Relaxed structures from a DFT study of Ce on Bi's site in Bi2Se3 (R-3m)

They can include metastable forms and reference structures, such as a clean host or a free molecule. Learned potentials proposed many of the starting structures, and made any amorphous part.

A periodic cell (Bi19CeSe30, charge +1), relaxed in r2SCAN+rVV10:
50
Lattice="-10.3616 3.5894 0 -4.1447 -4.7858 -9.76 -6.217 -5.9823 9.76" pbc="T T T"
Bi -12.43 -2.388 -7.818
Bi -8.292 -2.393 -7.829
Se -14.497 -3.573 -6.267
Se -10.363 -3.574 -6.274
Se -6.218 -3.572 -6.272
Se -12.441 -0.004 -6.256
Se -16.593 -4.801 -3.5
Se -12.447 -4.794 -3.486
Se -8.3 -4.796 -3.483
Se -14.504 -1.216 -3.509
Se -10.328 -1.222 -3.47
Se -6.222 -1.191 -3.486
Bi -6.241 -5.995 -1.983
Bi -12.426 -2.409 -1.97
Bi -4.143 -2.372 -1.988
Bi -18.669 -5.974 -1.925
Bi -14.522 -6 -1.938
Bi -10.369 -5.985 -1.914
Bi -8.293 -2.396 -1.923
Bi -10.357 1.219 -1.932
Se -16.582 -7.181 -0.003
Se -12.435 -7.183 0.001
Se -8.289 -7.182 -0.003
Se -10.361 -3.585 0.01
Se -8.296 -0.003 0.007
Se -4.151 -0.003 -0.011
Se -6.143 -3.629 0.064
Se -14.513 -3.505 0.069
Se -12.516 -0.036 0.066
Ce -14.509 -1.189 1.824
Bi -10.363 -8.378 1.944
Bi -16.594 -4.816 1.949
Bi -12.436 -4.818 1.947
Bi -8.316 -4.793 1.938
Bi -10.341 -1.199 1.948
Bi -6.222 -1.179 1.93
Bi -2.054 -1.179 1.937
Se -6.19 -5.976 3.433
Se -12.468 -2.385 3.436
Se -4.135 -2.404 3.424
Se -14.506 -5.982 3.501
Se -10.365 -5.981 3.504
Se -8.279 -2.387 3.494
Se -8.283 -7.177 6.26
Se -14.551 -3.614 6.277
Se -10.381 -3.565 6.28
Se -6.225 -3.587 6.281
Bi -12.445 -4.778 7.845
Bi -8.294 -4.771 7.838
Se -6.224 -5.977 9.752

A periodic cell (Bi19CeSe30, charge -1), relaxed in r2SCAN+rVV10:
50
Lattice="-10.3616 3.5894 0 -4.1447 -4.7858 -9.76 -6.217 -5.9823 9.76" pbc="T T T"
Bi -8.279 -2.4 -7.852
Bi -12.428 -2.395 -7.842
Se -14.508 -3.581 -6.307
Se -10.365 -3.581 -6.315
Se -6.203 -3.576 -6.31
Se -12.419 0 -6.304
Se -16.605 -4.809 -3.481
Se -12.444 -4.794 -3.474
Se -8.289 -4.79 -3.473
Se -14.502 -1.206 -3.493
Se -10.328 -1.218 -3.474
Se -6.194 -1.182 -3.489
Bi -6.233 -5.989 -1.974
Bi -12.426 -2.399 -1.965
Bi -4.137 -2.37 -1.974
Bi -18.676 -5.979 -1.916
Bi -14.525 -5.997 -1.936
Bi -10.366 -5.981 -1.926
Bi -8.282 -2.383 -1.943
Bi -10.354 1.218 -1.934
Se -16.586 -7.175 -0.011
Se -12.429 -7.179 -0.012
Se -8.282 -7.186 -0.021
Se -10.34 -3.58 -0.028
Se -6.162 -3.621 0.015
Se -14.494 -3.536 0.013
Se -12.481 -0.022 0.018
Se -8.303 0.005 -0.026
Se -4.164 -0.006 -0.016
Se -0.019 -0.005 -0.014
Ce -14.495 -1.201 1.796
Bi -10.347 -8.378 1.907
Bi -16.575 -4.779 1.929
Bi -12.418 -4.788 1.909
Bi -8.286 -4.796 1.908
Bi -10.353 -1.216 1.924
Bi -6.208 -1.2 1.91
Bi -2.074 -1.203 1.933
Se -14.481 -5.982 3.447
Se -6.227 -5.971 3.43
Se -12.414 -2.402 3.426
Se -4.171 -2.382 3.419
Se -10.353 -5.979 3.453
Se -8.293 -2.387 3.453
Se -8.29 -7.175 6.264
Se -14.537 -3.613 6.282
Se -10.373 -3.572 6.292
Se -6.24 -3.598 6.296
Bi -8.299 -4.781 7.843
Bi -12.44 -4.78 7.853

A periodic cell (Bi19CeSe30, atomic moments summing to 1 μB), relaxed in r2SCAN+rVV10 with forces of up to 0.11 eV/Å left:
50
Lattice="-10.3616 3.5894 0 -4.1447 -4.7858 -9.76 -6.217 -5.9823 9.76" pbc="T T T"
Bi -12.441 -2.401 -7.824
Bi -8.291 -2.397 -7.831
Se -14.508 -3.584 -6.264
Se -10.369 -3.562 -6.279
Se -6.207 -3.566 -6.282
Se -12.445 -0.016 -6.267
Se -16.588 -4.799 -3.494
Se -12.436 -4.798 -3.474
Se -8.298 -4.786 -3.455
Se -14.518 -1.213 -3.49
Se -10.365 -1.214 -3.472
Se -6.216 -1.206 -3.476
Bi -6.231 -5.994 -1.951
Bi -18.664 -5.978 -1.926
Bi -14.521 -6.007 -1.939
Bi -10.365 -5.987 -1.907
Bi -12.439 -2.406 -1.947
Bi -8.299 -2.382 -1.919
Bi -4.146 -2.385 -1.949
Bi -10.356 1.219 -1.939
Se -16.582 -7.19 -0.007
Se -12.44 -7.195 -0.007
Se -8.282 -7.185 -0.004
Se -14.515 -3.575 0.02
Se -10.368 -3.587 0
Se -6.203 -3.61 0.034
Se -12.459 -0.016 0.031
Se -8.294 0.011 -0.014
Se -4.142 -0.001 -0.008
Bi -10.355 -8.387 1.932
Bi -12.427 -4.799 1.945
Bi -8.308 -4.811 1.944
Ce -14.498 -1.197 1.887
Bi -6.203 -1.178 1.932
Bi -2.067 -1.181 1.942
Bi -16.596 -4.802 1.957
Bi -10.333 -1.216 1.95
Se -14.505 -5.977 3.495
Se -10.376 -6.002 3.49
Se -6.298 -6.029 3.493
Se -12.344 -2.438 3.482
Se -8.256 -2.393 3.485
Se -4.136 -2.28 3.483
Se -8.309 -7.196 6.274
Se -14.52 -3.597 6.269
Se -10.357 -3.6 6.283
Se -6.22 -3.592 6.285
Bi -12.44 -4.785 7.839
Bi -8.292 -4.788 7.841
Se -16.567 -2.393 9.741

A periodic cell (Bi37CeSe57, charge +1), relaxed in r2SCAN+rVV10:
95
Lattice="-4.1447 9.5717 -9.76 -14.5063 3.5894 0 -4.1447 11.9646 9.76" pbc="T T T"
Se -4.147 9.569 -9.757
Bi -16.578 11.959 -7.819
Bi -12.439 11.953 -7.818
Bi -8.29 11.959 -7.818
Se -4.146 7.181 -6.267
Se -14.509 10.766 -6.264
Se -10.36 10.767 -6.261
Se -6.217 10.76 -6.264
Se -16.58 14.345 -6.262
Se -12.444 14.33 -6.255
Se -8.288 14.344 -6.259
Se -10.36 5.982 -3.471
Se -6.218 5.984 -3.473
Se -16.575 9.572 -3.471
Se -12.431 9.566 -3.461
Se -8.287 9.564 -3.474
Se -4.145 9.567 -3.48
Se -14.501 13.15 -3.467
Se -6.213 13.156 -3.475
Se -16.582 16.746 -3.472
Se -12.469 16.721 -3.454
Se -8.296 16.745 -3.47
Se -10.327 13.133 -3.448
Bi -6.235 8.362 -1.953
Bi -16.558 11.952 -1.951
Bi -18.648 15.573 -1.953
Bi -12.434 4.781 -1.923
Bi -8.303 4.78 -1.908
Bi -4.145 4.774 -1.917
Bi -14.497 8.365 -1.905
Bi -10.367 8.362 -1.905
Bi -12.431 11.943 -1.889
Bi -8.293 11.966 -1.917
Bi -14.496 15.557 -1.911
Bi -10.351 15.555 -1.896
Bi -6.213 15.567 -1.914
Bi -8.291 19.144 -1.924
Bi -16.583 19.156 -1.911
Bi -12.439 19.157 -1.912
Se -10.359 3.59 0.011
Se -6.216 3.585 0.014
Se -2.071 3.584 0.014
Se -12.429 7.178 0.016
Se -8.287 7.18 0.024
Se -14.505 10.77 0.014
Se -10.364 10.768 0.018
Se -12.433 14.355 0.018
Se -8.291 14.36 0.006
Se -18.651 17.945 0.008
Se -14.508 17.949 0.012
Se -10.364 17.942 0.002
Se -20.724 21.534 0.002
Se -16.576 21.535 0
Se -12.432 21.532 0.002
Se -4.147 7.26 0.099
Se -6.147 10.723 0.1
Se -16.655 14.312 0.098
Bi -14.505 5.967 1.944
Bi -10.365 5.973 1.946
Bi -12.438 9.565 1.948
Ce -4.147 9.57 1.863
Bi -16.566 16.779 1.949
Bi -12.431 16.754 1.944
Bi -8.295 16.76 1.938
Bi -18.653 20.341 1.937
Bi -14.501 20.347 1.941
Bi -10.365 20.34 1.938
Bi -6.238 5.957 1.953
Bi -16.565 9.545 1.955
Bi -8.316 9.563 1.964
Bi -14.479 13.158 1.957
Bi -10.356 13.164 1.952
Bi -6.223 13.186 1.951
Se -16.586 11.962 3.449
Se -18.652 15.552 3.447
Se -14.497 8.351 3.503
Se -10.383 8.366 3.507
Se -6.217 8.371 3.462
Se -12.414 11.962 3.506
Se -8.289 11.975 3.508
Se -14.5 15.561 3.5
Se -10.36 15.562 3.498
Se -6.222 15.577 3.497
Se -12.432 19.147 3.495
Se -16.571 19.166 3.498
Se -14.506 10.768 6.287
Se -10.363 10.773 6.288
Se -6.224 10.771 6.287
Se -16.581 14.358 6.28
Se -12.436 14.363 6.286
Se -8.289 14.4 6.303
Se -18.648 17.95 6.291
Bi -14.511 13.163 7.834
Bi -10.374 13.162 7.848
Bi -6.204 13.159 7.85

A periodic cell (Bi37CeSe57, atomic moments summing to 1 μB), relaxed in r2SCAN+rVV10:
95
Lattice="-4.1447 9.5717 -9.76 -14.5063 3.5894 0 -4.1447 11.9646 9.76" pbc="T T T"
Bi -16.585 11.955 -7.824
Bi -12.44 11.953 -7.826
Bi -8.294 11.962 -7.827
Se -4.151 7.178 -6.27
Se -14.512 10.767 -6.265
Se -10.361 10.768 -6.268
Se -6.223 10.759 -6.27
Se -16.589 14.343 -6.264
Se -12.457 14.326 -6.258
Se -8.29 14.348 -6.258
Se -10.357 5.982 -3.481
Se -6.215 5.986 -3.476
Se -16.578 9.578 -3.473
Se -12.429 9.571 -3.472
Se -8.283 9.566 -3.476
Se -4.147 9.568 -3.475
Se -10.349 13.145 -3.472
Se -14.514 13.156 -3.47
Se -6.208 13.154 -3.479
Se -16.583 16.739 -3.47
Se -12.464 16.729 -3.467
Se -8.282 16.75 -3.489
Bi -12.432 4.784 -1.933
Bi -8.292 4.782 -1.919
Bi -4.143 4.775 -1.924
Bi -14.499 8.374 -1.911
Bi -10.362 8.371 -1.917
Bi -6.224 8.37 -1.929
Bi -16.567 11.959 -1.93
Bi -12.431 11.956 -1.905
Bi -8.294 11.971 -1.927
Bi -18.648 15.564 -1.932
Bi -14.495 15.556 -1.91
Bi -10.356 15.555 -1.92
Bi -6.212 15.562 -1.924
Bi -16.571 19.146 -1.913
Bi -12.435 19.144 -1.931
Bi -8.289 19.143 -1.936
Se -10.363 3.586 0.004
Se -6.22 3.573 -0.001
Se -2.071 3.574 0
Se -12.432 7.174 0.008
Se -8.295 7.171 0.014
Se -14.508 10.772 0.011
Se -10.371 10.768 0.004
Se -12.418 14.36 0.005
Se -8.294 14.367 -0.009
Se -18.649 17.948 0.008
Se -10.363 17.946 -0.005
Se -14.489 17.953 0.006
Se -20.72 21.534 0
Se -16.576 21.531 -0.001
Se -12.428 21.533 -0.005
Se -8.288 21.528 -0.004
Se -4.151 7.202 0.053
Se -6.197 10.749 0.053
Se -16.609 14.34 0.058
Bi -14.512 5.966 1.935
Bi -10.374 5.968 1.94
Bi -12.439 9.562 1.942
Ce -4.149 9.567 1.902
Bi -10.35 13.156 1.94
Bi -12.439 16.744 1.936
Bi -8.3 16.753 1.929
Bi -18.654 20.342 1.938
Bi -14.502 20.341 1.934
Bi -10.368 20.333 1.929
Bi -6.244 5.969 1.963
Bi -8.305 9.548 1.967
Bi -16.562 9.561 1.96
Bi -14.49 13.142 1.963
Bi -6.212 13.18 1.956
Bi -16.583 16.771 1.96
Se -14.497 8.344 3.5
Se -6.296 8.322 3.502
Se -10.392 8.36 3.503
Se -16.503 11.917 3.497
Se -12.404 11.958 3.5
Se -8.284 11.963 3.505
Se -18.652 15.642 3.494
Se -14.503 15.555 3.504
Se -10.36 15.554 3.493
Se -6.23 15.582 3.494
Se -12.432 19.143 3.492
Se -16.567 19.172 3.499
Se -14.487 10.758 6.287
Se -10.361 10.764 6.274
Se -6.211 10.764 6.268
Se -16.574 14.356 6.269
Se -12.429 14.359 6.277
Se -8.285 14.375 6.285
Se -18.645 17.965 6.287
Bi -14.502 13.158 7.826
Bi -10.361 13.159 7.836
Bi -6.206 13.159 7.836

A periodic cell (Bi19CeSe30, charge +1), relaxed in HSE06:
50
Lattice="-10.3616 3.5894 0 -4.1447 -4.7858 -9.76 -6.217 -5.9823 9.76" pbc="T T T"
Bi -12.427 -2.393 -7.832
Bi -8.288 -2.399 -7.845
Se -14.499 -3.572 -6.31
Se -10.361 -3.577 -6.315
Se -6.213 -3.577 -6.315
Se -12.435 -0.004 -6.302
Se -16.595 -4.795 -3.458
Se -14.505 -1.214 -3.467
Se -12.448 -4.787 -3.444
Se -8.295 -4.795 -3.439
Se -10.334 -1.231 -3.428
Se -6.221 -1.195 -3.442
Bi -6.24 -5.994 -1.966
Bi -4.146 -2.37 -1.97
Bi -18.674 -5.966 -1.909
Bi -14.526 -6 -1.929
Bi -10.369 -5.985 -1.898
Bi -12.433 -2.41 -1.95
Bi -8.303 -2.391 -1.91
Bi -10.355 1.225 -1.919
Se -16.583 -7.178 -0.003
Se -12.436 -7.18 0
Se -8.289 -7.183 -0.004
Se -10.36 -3.588 0.011
Se -8.297 -0.005 0.006
Se -4.154 -0.002 -0.013
Se -6.126 -3.641 0.083
Se -14.511 -3.488 0.087
Se -12.531 -0.045 0.085
Ce -14.506 -1.194 1.802
Bi -10.359 -8.378 1.929
Bi -16.587 -4.812 1.933
Bi -12.435 -4.809 1.932
Bi -8.308 -4.792 1.921
Bi -10.341 -1.202 1.929
Bi -6.215 -1.182 1.911
Bi -2.053 -1.184 1.92
Se -6.175 -5.969 3.381
Se -12.477 -2.373 3.385
Se -8.278 -2.384 3.443
Se -4.133 -2.422 3.369
Se -14.503 -5.983 3.453
Se -10.365 -5.982 3.457
Se -8.292 -7.183 6.303
Se -14.556 -3.617 6.325
Se -10.386 -3.556 6.324
Se -6.232 -3.587 6.325
Bi -12.447 -4.781 7.868
Bi -8.297 -4.77 7.856
Se -6.226 -5.977 9.747

A periodic cell (Bi19CeSe30, net moment 1 μB), relaxed in HSE06:
50
Lattice="-10.3616 3.5894 0 -4.1447 -4.7858 -9.76 -6.217 -5.9823 9.76" pbc="T T T"
Bi -12.441 -2.398 -7.853
Bi -8.289 -2.381 -7.852
Se -14.506 -3.581 -6.316
Se -10.367 -3.554 -6.327
Se -6.214 -3.558 -6.325
Se -12.458 -0.02 -6.317
Se -16.588 -4.784 -3.459
Se -14.516 -1.212 -3.456
Se -12.443 -4.784 -3.448
Se -8.299 -4.786 -3.428
Se -10.361 -1.223 -3.435
Se -6.222 -1.206 -3.442
Bi -18.668 -5.974 -1.915
Bi -14.521 -6.004 -1.938
Bi -10.371 -5.982 -1.906
Bi -6.23 -5.982 -1.94
Bi -12.439 -2.402 -1.926
Bi -8.303 -2.383 -1.907
Bi -4.15 -2.386 -1.939
Bi -10.359 1.22 -1.924
Se -16.584 -7.189 -0.023
Se -12.44 -7.192 -0.02
Se -8.292 -7.183 -0.014
Se -14.519 -3.562 0.041
Se -10.374 -3.587 -0.007
Se -6.2 -3.61 0.049
Se -12.463 -0.013 0.041
Se -8.294 0.011 -0.03
Se -4.15 0.008 -0.018
Bi -10.363 -8.377 1.912
Bi -16.596 -4.798 1.934
Bi -12.415 -4.794 1.934
Bi -8.289 -4.809 1.935
Ce -14.503 -1.195 1.872
Bi -10.333 -1.225 1.93
Bi -6.2 -1.181 1.915
Bi -2.071 -1.183 1.919
Se -12.335 -2.443 3.445
Se -8.25 -2.393 3.45
Se -4.132 -2.27 3.435
Se -14.506 -5.967 3.454
Se -10.369 -6.006 3.453
Se -6.299 -6.043 3.453
Se -8.319 -7.196 6.312
Se -14.533 -3.602 6.303
Se -10.363 -3.591 6.316
Se -6.224 -3.588 6.31
Bi -8.295 -4.775 7.848
Bi -12.452 -4.782 7.854
Se -16.569 -2.387 9.723

A periodic cell (Bi19CeSe30, charge -1), relaxed in HSE06:
50
Lattice="-10.3616 3.5894 0 -4.1447 -4.7858 -9.76 -6.217 -5.9823 9.76" pbc="T T T"
Bi -12.422 -2.402 -7.866
Bi -8.276 -2.392 -7.872
Se -14.505 -3.578 -6.354
Se -10.36 -3.581 -6.36
Se -6.207 -3.582 -6.366
Se -12.42 -0.002 -6.364
Se -16.603 -4.812 -3.428
Se -12.447 -4.792 -3.419
Se -8.287 -4.795 -3.431
Se -14.506 -1.203 -3.442
Se -10.349 -1.208 -3.427
Se -6.19 -1.183 -3.445
Bi -6.237 -5.989 -1.961
Bi -4.14 -2.365 -1.958
Bi -18.678 -5.985 -1.901
Bi -14.53 -6.014 -1.921
Bi -10.369 -5.983 -1.91
Bi -12.433 -2.394 -1.946
Bi -8.292 -2.375 -1.939
Bi -10.341 1.231 -1.921
Se -16.586 -7.179 -0.013
Se -12.429 -7.181 -0.017
Se -8.284 -7.187 -0.023
Se -10.339 -3.579 -0.032
Se -6.169 -3.621 0.023
Se -14.497 -3.541 -0.006
Se -12.48 -0.017 0.002
Se -8.3 0.003 -0.034
Se -4.163 -0.003 -0.017
Ce -14.475 -1.218 1.806
Bi -10.35 -8.377 1.888
Bi -16.568 -4.773 1.91
Bi -12.419 -4.785 1.893
Bi -8.282 -4.804 1.899
Bi -10.356 -1.217 1.909
Bi -6.205 -1.201 1.895
Bi -2.072 -1.213 1.913
Se -14.48 -5.972 3.406
Se -10.356 -5.98 3.408
Se -6.242 -5.977 3.417
Se -12.39 -2.414 3.42
Se -8.292 -2.389 3.402
Se -4.175 -2.359 3.407
Se -8.286 -7.172 6.313
Se -14.533 -3.61 6.306
Se -10.378 -3.578 6.319
Se -6.237 -3.6 6.338
Bi -12.447 -4.777 7.868
Bi -8.3 -4.774 7.857
Se -6.232 -5.982 9.745

A periodic cell (Bi19CeSe30, charge -1), relaxed in HSE06:
50
Lattice="-10.3616 3.5894 0 -4.1447 -4.7858 -9.76 -6.217 -5.9823 9.76" pbc="T T T"
Bi -12.431 -2.403 -7.867
Bi -8.278 -2.388 -7.87
Se -10.367 -3.564 -6.355
Se -6.204 -3.562 -6.352
Se -14.512 -3.586 -6.341
Se -12.431 -0.014 -6.349
Se -16.599 -4.8 -3.451
Se -14.507 -1.203 -3.457
Se -12.447 -4.792 -3.441
Se -8.289 -4.783 -3.428
Se -10.345 -1.217 -3.444
Se -6.2 -1.191 -3.448
Bi -6.228 -5.984 -1.955
Bi -4.139 -2.376 -1.951
Bi -18.67 -5.974 -1.91
Bi -14.525 -6.003 -1.932
Bi -10.374 -5.978 -1.916
Bi -12.437 -2.396 -1.946
Bi -8.296 -2.375 -1.928
Bi -10.353 1.219 -1.93
Se -16.589 -7.187 -0.024
Se -12.431 -7.188 -0.024
Se -8.282 -7.184 -0.026
Se -14.501 -3.554 0.012
Se -10.354 -3.579 -0.032
Se -6.185 -3.611 0.019
Se -12.465 -0.015 0.018
Se -8.297 0.013 -0.044
Se -4.158 0.001 -0.023
Ce -14.498 -1.198 1.842
Bi -10.348 -8.38 1.887
Bi -16.584 -4.79 1.911
Bi -12.41 -4.791 1.898
Bi -8.291 -4.812 1.903
Bi -10.336 -1.226 1.909
Bi -6.2 -1.183 1.895
Bi -2.068 -1.191 1.913
Se -14.485 -5.97 3.415
Se -10.362 -5.996 3.419
Se -6.288 -6.026 3.428
Se -12.338 -2.439 3.416
Se -8.265 -2.397 3.416
Se -4.154 -2.293 3.415
Se -8.301 -7.184 6.305
Se -14.532 -3.604 6.311
Se -10.364 -3.582 6.323
Se -6.233 -3.596 6.326
Bi -8.297 -4.782 7.849
Bi -12.445 -4.784 7.856
Se -6.224 -5.985 9.728

A periodic cell (Bi19CeSe30, charge +1), relaxed in DD-RSH-CAM:
50
Lattice="-10.3616 3.5894 0 -4.1447 -4.7858 -9.76 -6.217 -5.9823 9.76" pbc="T T T"
Bi -12.427 -2.393 -7.826
Bi -8.288 -2.401 -7.84
Se -14.499 -3.57 -6.295
Se -10.36 -3.581 -6.301
Se -6.213 -3.583 -6.302
Se -12.433 -0.001 -6.289
Se -16.595 -4.793 -3.472
Se -12.447 -4.785 -3.457
Se -14.506 -1.215 -3.482
Se -6.22 -1.195 -3.455
Se -8.292 -4.794 -3.449
Se -10.341 -1.23 -3.441
Bi -6.238 -5.994 -1.968
Bi -12.434 -2.409 -1.953
Bi -4.146 -2.372 -1.972
Bi -18.673 -5.967 -1.916
Bi -14.525 -6.001 -1.936
Bi -10.367 -5.984 -1.902
Bi -8.305 -2.39 -1.914
Bi -10.353 1.225 -1.925
Se -16.582 -7.175 -0.001
Se -12.437 -7.176 0.002
Se -8.289 -7.184 -0.003
Se -10.358 -3.588 0.014
Se -8.298 -0.006 0.009
Se -4.154 -0.002 -0.012
Se -6.124 -3.643 0.084
Se -14.513 -3.484 0.088
Se -12.534 -0.046 0.082
Ce -14.504 -1.196 1.811
Bi -10.359 -8.378 1.934
Bi -16.584 -4.809 1.937
Bi -12.437 -4.806 1.936
Bi -8.305 -4.79 1.925
Bi -10.344 -1.2 1.934
Bi -6.216 -1.186 1.915
Bi -2.053 -1.188 1.921
Se -6.163 -5.961 3.391
Se -12.486 -2.365 3.393
Se -4.133 -2.436 3.377
Se -14.502 -5.983 3.469
Se -10.366 -5.977 3.469
Se -8.281 -2.382 3.457
Se -8.294 -7.186 6.291
Se -14.551 -3.617 6.308
Se -10.385 -3.562 6.309
Se -6.234 -3.588 6.312
Bi -12.447 -4.78 7.861
Bi -8.3 -4.771 7.85
Se -6.225 -5.978 9.749

A periodic cell (Bi19CeSe30, net moment 1 μB), relaxed in DD-RSH-CAM:
50
Lattice="-10.3616 3.5894 0 -4.1447 -4.7858 -9.76 -6.217 -5.9823 9.76" pbc="T T T"
Bi -12.442 -2.398 -7.847
Bi -8.289 -2.382 -7.847
Se -14.507 -3.581 -6.3
Se -10.366 -3.553 -6.311
Se -6.212 -3.556 -6.31
Se -12.457 -0.019 -6.302
Se -16.588 -4.784 -3.475
Se -12.443 -4.783 -3.463
Se -14.516 -1.213 -3.472
Se -6.222 -1.205 -3.458
Se -8.298 -4.787 -3.44
Se -10.364 -1.224 -3.449
Bi -18.667 -5.974 -1.922
Bi -14.521 -6.004 -1.945
Bi -10.371 -5.982 -1.911
Bi -6.228 -5.982 -1.943
Bi -12.44 -2.402 -1.929
Bi -8.302 -2.383 -1.913
Bi -4.15 -2.386 -1.945
Bi -10.361 1.219 -1.931
Se -16.585 -7.19 -0.022
Se -12.44 -7.191 -0.02
Se -8.291 -7.182 -0.013
Se -14.519 -3.566 0.041
Se -10.372 -3.588 -0.005
Se -6.199 -3.605 0.048
Se -12.464 -0.009 0.038
Se -8.298 0.011 -0.029
Se -4.15 0.007 -0.018
Bi -10.362 -8.377 1.917
Bi -16.595 -4.801 1.939
Bi -12.415 -4.796 1.938
Bi -8.286 -4.809 1.941
Ce -14.503 -1.192 1.886
Bi -10.337 -1.225 1.937
Bi -6.203 -1.177 1.918
Bi -2.068 -1.179 1.922
Se -4.132 -2.266 3.443
Se -14.506 -5.968 3.47
Se -10.368 -6.005 3.468
Se -6.294 -6.047 3.471
Se -12.339 -2.448 3.461
Se -8.25 -2.391 3.465
Se -8.32 -7.196 6.295
Se -14.532 -3.603 6.287
Se -10.362 -3.595 6.3
Se -6.225 -3.589 6.295
Bi -12.451 -4.783 7.847
Bi -8.295 -4.776 7.842
Se -16.568 -2.387 9.724

A periodic cell (Bi19CeSe30, charge -1), relaxed in DD-RSH-CAM with forces of up to 0.14 eV/Å left:
50
Lattice="-10.3616 3.5894 0 -4.1447 -4.7858 -9.76 -6.217 -5.9823 9.76" pbc="T T T"
Bi -12.419 -2.394 -7.86
Bi -8.274 -2.406 -7.873
Se -14.509 -3.575 -6.351
Se -10.362 -3.599 -6.357
Se -6.205 -3.591 -6.349
Se -12.406 0.006 -6.346
Se -14.491 -1.205 -3.452
Se -16.608 -4.814 -3.436
Se -12.444 -4.799 -3.43
Se -8.279 -4.801 -3.442
Se -10.31 -1.222 -3.429
Se -6.19 -1.176 -3.446
Bi -6.239 -5.997 -1.975
Bi -12.417 -2.403 -1.966
Bi -4.134 -2.358 -1.974
Bi -18.686 -5.979 -1.897
Bi -14.53 -6.005 -1.916
Bi -10.366 -5.982 -1.907
Bi -8.288 -2.386 -1.931
Bi -10.342 1.228 -1.916
Se -16.589 -7.169 -0.005
Se -12.426 -7.171 -0.005
Se -8.278 -7.185 -0.016
Se -10.333 -3.582 -0.015
Se -6.121 -3.65 0.039
Se -14.488 -3.48 0.044
Se -12.527 -0.051 0.042
Se -8.301 -0.004 -0.017
Se -4.171 -0.011 -0.015
Se -0.03 -0.003 -0.007
Ce -14.503 -1.195 1.775
Bi -10.345 -8.38 1.893
Bi -16.568 -4.794 1.907
Bi -12.421 -4.803 1.886
Bi -8.295 -4.79 1.886
Bi -10.344 -1.205 1.903
Bi -6.217 -1.2 1.887
Bi -2.061 -1.201 1.911
Se -14.476 -5.985 3.41
Se -10.352 -5.966 3.419
Se -6.165 -5.932 3.378
Se -4.179 -2.452 3.372
Se -12.481 -2.363 3.362
Se -8.307 -2.384 3.411
Se -8.277 -7.17 6.301
Se -14.552 -3.625 6.315
Se -6.249 -3.597 6.338
Se -10.389 -3.547 6.327
Bi -12.445 -4.775 7.878
Bi -8.306 -4.771 7.86

A periodic cell (Bi19CeSe30, charge -1), relaxed in DD-RSH-CAM:
50
Lattice="-10.3616 3.5894 0 -4.1447 -4.7858 -9.76 -6.217 -5.9823 9.76" pbc="T T T"
Bi -12.43 -2.402 -7.864
Bi -8.279 -2.379 -7.867
Se -14.509 -3.585 -6.327
Se -10.364 -3.568 -6.338
Se -6.207 -3.564 -6.341
Se -12.432 -0.01 -6.337
Se -16.596 -4.798 -3.46
Se -14.505 -1.203 -3.468
Se -10.351 -1.217 -3.456
Se -6.199 -1.198 -3.454
Se -12.453 -4.79 -3.448
Se -8.283 -4.784 -3.445
Bi -6.227 -5.983 -1.955
Bi -4.136 -2.376 -1.95
Bi -18.666 -5.981 -1.919
Bi -14.526 -6.005 -1.932
Bi -10.371 -5.978 -1.923
Bi -12.434 -2.395 -1.947
Bi -8.299 -2.378 -1.929
Bi -10.351 1.218 -1.935
Se -16.591 -7.19 -0.026
Se -12.432 -7.19 -0.029
Se -8.28 -7.184 -0.026
Se -10.353 -3.581 -0.025
Se -6.176 -3.611 0.02
Se -14.501 -3.547 0.015
Se -12.472 -0.015 0.019
Se -8.3 0.014 -0.045
Se -4.158 0.004 -0.022
Bi -10.352 -8.381 1.889
Bi -16.581 -4.797 1.91
Bi -12.414 -4.793 1.896
Bi -8.283 -4.81 1.91
Ce -14.498 -1.192 1.863
Bi -10.344 -1.224 1.912
Bi -6.21 -1.18 1.895
Bi -2.061 -1.191 1.912
Se -14.483 -5.968 3.432
Se -10.358 -5.992 3.431
Se -12.353 -2.442 3.44
Se -8.274 -2.392 3.432
Se -4.155 -2.29 3.427
Se -6.274 -6.031 3.45
Se -8.299 -7.191 6.289
Se -14.533 -3.608 6.285
Se -10.368 -3.58 6.298
Se -6.229 -3.595 6.31
Bi -12.445 -4.781 7.846
Bi -8.299 -4.781 7.839
Se -6.22 -5.985 9.723
